Simulation summary

1. baddeleyite-type scandium oxyfluoride: DD-r2SCANH calculated electronic band gap 7.87 eV
2. orthorhombic Y₂Se₂S (Immm): strained cells' stresses (r2SCAN) longitudinal modulus used as AMSET input 86 GPa
3. ilmenite-type SnTiO₃ (R3̄): DFT-HSE06 calculated electronic band gap 1.89 eV; vs observed: band gap 1.82 eV (powder, diffuse reflectance)
4. rhombohedral scandium bismuth selenide Sc₄Bi₃Se (R3̄m): DFT-r2SCAN enthalpy of formation -1.06 eV per atom